formula & space group & system & functional & remark & result & experiment \\
\hline
amorphous Al$_2$O$_3$ on an amorphous SiO$_2$ substrate & - & Al atom (bonded to 4 O at 1.70 to 1.80 Å; 2.3 Å from the defect's centre; at the interface) at interstitial H (charge +1; 1.5 Å into the amorphous SiO2 from the interface) in a stack & PBEsol ΔSCF on HSE06 geometries & atoms' shifts narrowly missed their lab check; one small model of the interface; includes a wider rearrangement of the stack; the frozen core made Al's shifts 12% off in test molecules & final-state shift ΔE$_{FS}$(Al 2p) vs. the mean line inside a-Al$_2$O$_3$ without the defect 0.27 eV & - \\
pristine (0001) face of the α polymorph of Al$_2$O$_3$ & - & ordered monolayer of the phosphonic acid C10H6F17O3P (R-PO(OH)2 → RPO3H* + H*, R = 1H,1H,2H,2H-perfluorodecyl, H* on a surface anion), molecular coverage 2.56 nm⁻², 1 per periodic cell & rev-vdW-DF2 & this kind of calculation missed its lab check; protons moved, so the layer isn't quite the equation's product; includes a rearrangement of the surface & monolayer thickness (top atom of the uncoated surface to top atom of the molecules, excluding H) 12.7 angstrom & - \\
α-cristobalite SiO$_2$(101) surface with 4.9 single silanol groups per nm² & - & band of the Mo-N stretch of NH2 bonded to Mo (mixed with the wag of NH2 bonded to Mo; one mode per cell) at the reacting site after the step O-MoCl4* + NH3 → O-MoCl3(NH2)* + HCl (earlier: MoCl5 binds at O-H and loses Cl as HCl), supercell cross-section 1.6 nm² & rev-vdW-DF2 & such values missed their lab check in r2SCAN+rVV10; the product may have lower forms & ω$_{harm}$ 660 1/cm & - \\
gas-phase reaction Cu(Me-amd) → CuH + CH3NC(CH3)NCH2 & - & Me-amd: N,N'-dimethylacetamidinate & optB88-vdW//PBE0-D3(BJ) & the same calculation in ωB97M-V missed its lab check on main-group barriers; the saddle lies below the separated products & enthalpy barrier at 298 K for one step 25.9 kJ/mol & - \\
decomposition of surface-bound H$_2$ to 2 surface-bound hydrogen atoms on the Ir(211) facet & - & - & RPBE//rev-vdW-DF2 & it probably has a faster way to split; the saddle is mainly another motion than the bond's breaking & activation barrier relative to the adsorbed reactant 0.23 eV; apparent activation energy relative to the gas-phase reactant 0.24 eV & - \\
otherwise H-terminated Si(001)-(2×1) with rebonded SB steps & - & reaction AsCl3(g) → AsCl2* + Cl* (dissociative adsorption) at two neighbouring rebonded atoms at a step's foot (bare Si and bare Si), periodic surface cell, 4.73 nm² & r2SCAN+rVV10 & not checked against measurements & adsorption energy prior to reaction, negative for binding -1.55 eV; reaction energy relative to the separated reactants -3.29 eV & - \\
the gas-phase dissociative electron attachment e⁻ + SiF2(NiPr2) → SiF2⁻ + NiPr2 & - & - & PBE0-D3(BJ)//ωB97X-D3(BJ) & not checked against measurements & thermochemical threshold at 0 K 1.62 eV & - \\
amorphous indium gallium zinc oxide with an atomic ratio of In:Ga:Zn = 3:1:1 & - & O atom (bonded to 2 In and 2 Zn; 3.89 Å from the defect) at an O vacancy (charge +2; the missing O was bonded to 3 In; nearest metals In at 2.1 Å, In at 2.2 Å, In at 2.3 Å, In at 3.2 Å and In at 3.3 Å) & r²SCAN & such values missed their lab check; a learned potential made the glass & C_Q (e²qQ/h) of ¹⁷O 2.74 MHz; quadrupolar asymmetry 0.29 & - \\
amorphous indium gallium zinc oxide with an atomic ratio of In:Ga:Zn = 5:1:3 & - & In atom (bonded to 5 O; 3.22 Å from the defect) at an O vacancy holding two H (charge +2; as one H on metal and a hydroxyl; the missing O was bonded to 3 In and 1 Zn; nearest metals In at 2.1 Å, In at 2.1 Å, In at 2.6 Å, Zn at 2.7 Å and In at 3.6 Å) & r²SCAN & such values missed their lab check, which had only other elements; a learned potential made the glass; includes a lasting rearrangement of the glass & ¹¹⁵In quadrupolar coupling constant C_Q 343 MHz; quadrupolar asymmetry 0.51 & - \\
Nb + Cs system (two neutral atoms in free space) & - & different orbitals for different spins, lowest state found & scalar-relativistic Hartree-Fock & unlike r2SCAN's & N$_α$ − N$_β$ at R = 0.4 Å 2; N$_α$ − N$_β$ at R = 0.6 Å 2; N$_α$ − N$_β$ at R = 2 Å 6 & - \\
gas-phase ion-pair formation e⁻ + ZnH(NEtMe) → Zn(NEtMe)⁺ + H⁻ + e⁻ & - & - & CCSD(T)//ωB97X-D3(BJ) & not checked against measurements & thermochemical threshold at 0 K 10.10 eV & - \\
MoO(OH)Cl$_2$* → MoOCl$_2$* + OH* on Mo(321) & - & - & r2SCAN+rVV10//rev-vdW-DF2 & the same calculation in rev-vdW-DF2 missed its lab check; further bonds break past the saddle & activation barrier relative to the adsorbed reactant 0.47 eV & - \\
bare Ru(0001) vs. a-SiO$_2$ (4.1 OH/nm²) & - & initial uptake of tricarbonyl(trimethylenemethane)ruthenium after the inhibitor trimethoxy(propyl)silane (100 Pa; a full layer wherever it stays), P$_{prec}$ = 10 Pa & transition-state theory on r2SCAN+rVV10 (no better than guessing on published processes) & this method missed its lab check on sticking probabilities; first steps on ideal surfaces, not a film's selectivity; one patch of a glass that a learned potential made; the reference surface relaxed to a lower form; the slab has a lower form; this approach missed its lab check on selectivity; uptake on Ru(0001) may be too high & log10 uptake rate on Ru(0001) minus log10 uptake rate on SiO$_2$ at 150 °C 1.2 & - \\
a regular O atom near the interface of amorphous SiO2 on amorphous InGaZnO4 (model 2) & - & 5.7 Å into the amorphous SiO2 from interface 2, total charge +1, reaction: O-H → H on another O, sought towards the channel's middle & HSE06 & one path at one site in one model; not checked against measurements & forward energy barrier 0.17 eV; backward barrier 0.31 eV; energy change of the reaction (products minus reactants) -0.14 eV & - \\
substitutional fluorine impurity (F_O) in amorphous In-Ga-Zn-O of composition In:Ga:Zn = 1:4:1 & - & O site originally coordinated by two Ga (1.83, 1.87 Å) and one In (2.25 Å), Fermi level at the CBM, referenced to ½F$_2$ and ½O$_2$ & HSE06 & a learned potential made the glass; not checked against measurements; one site in one model & E$_{form}$, charge state +1 -0.22 eV; E$_{form}$, charge state -1 1.02 eV & - \\
V_O filled by one H in amorphous Ga-Zn-O, Ga:Zn = 2:1 & - & mean over 10 sites with 2 Ga and 1 Zn nearby & HSE06 & a learned potential made the glass; not checked against measurements & H incorporation energy per atom in the vacancy, referenced to H$_2$ gas, charge +2 when empty and +1 when filled, Fermi level at the CBM (negative is favorable) -0.93 eV & - \\
Ga$_2$O$_3$ in the amorphous phase & - & O atom (neighbours Ga at 1.85 Å (which has 4 O), Ga at 1.86 Å (4 O), Ga at 1.88 Å (4 O)), pristine, quenched model 2 & HSE06 ΔSCF on r2SCAN geometries & not checked against measurements; a learned potential made the glass & O 1s XPS binding energy shift vs. the mean over O atoms in the defect-free film 0.38 eV & - \\
the reaction CH2C* → CH2* + C* on Ni(111) & - & - & r2SCAN+rVV10//rev-vdW-DF2 & not checked against measurements & reaction energy at infinite separation of the adsorbed species 0.84 eV & - \\
B2 AlIr & Pm-3m, #221 & - & RPA@PBEsol//rev-vdW-DF2 & not checked against measurements & formation energy per atom -1.00 eV atom⁻¹ & formation enthalpy -185.5 kJ/mol (powder, direct synthesis calorimetry) \\
cubic Ge$_6$Ru$_7$Sc$_4$ & Im-3m, #229 & r2SCAN-relaxed structure & LAK + Boltzmann transport with a constant relaxation time & the same calculation in r2SCAN missed its lab check on Hall coefficients for a constant mean free path; the mean Hall coefficient's sign depends on the scattering that is assumed & ordinary R$_H$ (295 K, B → 0) -7.40 ×10⁻¹⁰ m³/C & - \\
pair of (001) TiN electrodes separated by amorphous HfO$_2$ and amorphous SiO$_2$ (stack enriched in O by 1.7 atoms/nm²) & - & interstitial H (2.3 Å into the amorphous SiO2 from the electrode's outer plane; nearest its centre are H at 0.0 Å, O at 1.0 Å and O at 1.9 Å) in a stack & PBEsol on r2SCAN geometries & atoms' shifts narrowly missed their lab check; one small model of the interface & O 1s ΔBE due to the defect (initial state, single atom, r = 1.0 Å from the defect centre) 1.34 eV; O 1s ΔBE due to the defect (initial state, single atom, r = 1.9 Å from the defect centre) 0.12 eV; Si 2p ΔBE due to the defect (initial state, single atom, r = 2.3 Å from the defect centre) 0.63 eV; O 1s ΔBE due to the defect (initial state, single atom, r = 2.5 Å from the defect centre) 0.30 eV; Ti 2p ΔBE due to the defect (initial state, single atom, r = 2.5 Å from the defect centre) -0.39 eV; N 1s ΔBE due to the defect (initial state, single atom, r = 2.7 Å from the defect centre) 0.03 eV & - \\
2H-molybdenum(IV) selenide & - & substitutional Zn on the Mo site & G0W0@r2SCAN + r2SCAN+rVV10 relaxation energies & a charge may not be stable; not converged with the cell's size; not checked against measurements & (1+/0) CTL above the VBM 0.06 eV & - \\
gaseous FeBr2 & - & name: iron dibromide & ωB97M-V without VV10//ωB97X-D3(BJ) & not checked against measurements & mean electronic polarisability at zero frequency 10.6 Å³ & - \\
gas-phase reaction SiCl3(CH2CH2CH3) + Si(NH2)4 → Si(NH2)3(NHSiCl2(CH2CH2CH3)) + HCl & - & second reactant: a molecular model of an amino group; surface modeled: silicon nitride & ωB97M-V//ωB97X-D3(BJ) & - & Eckart tunneling coefficient of the highest-lying transition state at 100 °C 1; Eckart tunneling coefficient of the highest-lying transition state at 200 °C 1; Eckart tunneling coefficient of the highest-lying transition state at 300 °C 1; Eckart tunneling coefficient of the highest-lying transition state at 400 °C 1 & - \\